Simulation summary

[r2SCAN+rVV10] Pb2ZrTiO6 (lead zirconate titanate 50/50) in #99: bulk modulus B0 = 123 GPa; vs expt.: PbZr0.5Ti0.5O3 (alloy): bulk modulus = 76 GPa (ceramic, sample possibly porous)
[DFT-r2SCAN] Sr5Au2O8 in #139: bulk modulus B0 = 102 GPa
[r2SCAN+U] Lu3CuO6 in #2: bulk modulus B0 = 167 GPa
[DFT-r2SCAN] Pd4Au3Zn in #139: bulk modulus B0 = 154 GPa
[DFT-r2SCAN] Co5Pt7 in #8: bulk modulus B0 = 221 GPa
[DFT-r2SCAN] NdCoAsH in #129: bulk modulus B0 = 96 GPa
[DFT-r2SCAN] LiLa2MoO6 in #14: bulk modulus B0 = 105 GPa
[DFT-r2SCAN] Ra5ScO6 in #12: bulk modulus B0 = 71 GPa
[r2SCAN+rVV10] Mn13Ge2 in #2: bulk modulus B0 = 79 GPa
[DFT-r2SCAN] La12Ni6Ag in #204: bulk modulus B0 = 38 GPa
[DFT-r2SCAN] Ti3NbO in #221: bulk modulus B0 = 172 GPa
[r2SCAN+U+rVV10] Ba16Mn7SnI48 in #2: bulk modulus B0 = 21 GPa
[DFT-r2SCAN] Co2AlSn in #225: bulk modulus B0 = 171 GPa
[r2SCAN+rVV10] CaSnO3 in R-3: bulk modulus B0 = 142 GPa; vs expt.: CaSnO3 (Pnma): bulk modulus = 162.6 GPa (single crystal, single-crystal X-ray diffraction under pressure)
[DFT-r2SCAN] B2 ScIr: bulk modulus B0 = 181 GPa
[DFT-r2SCAN] Hf3Cu2Ge3 in #63: bulk modulus B0 = 150 GPa
[DFT-r2SCAN] vasilite (Pd16S7): bulk modulus B0 = 144 GPa
[DFT-PBEsol] V4Cr5 in #139: bulk modulus B0 = 243 GPa
[DFT-r2SCAN] ZrCr5P3 in P21/m: bulk modulus B0 = 113 GPa
[DFT-r2SCAN] LiSc2O in #166: bulk modulus B0 = 54 GPa
[r2SCAN+rVV10] BaY2F8 in C2/m: bulk modulus B0 = 93 GPa
[r2SCAN+D4] ZrTaTe4 in #164: bulk modulus B0 = 27 GPa
[r2SCAN+rVV10] InSnSb in P3m1: bulk modulus B0 = 43 GPa
[DFT-r2SCAN] Cd5Se4S in #119: bulk modulus B0 = 53 GPa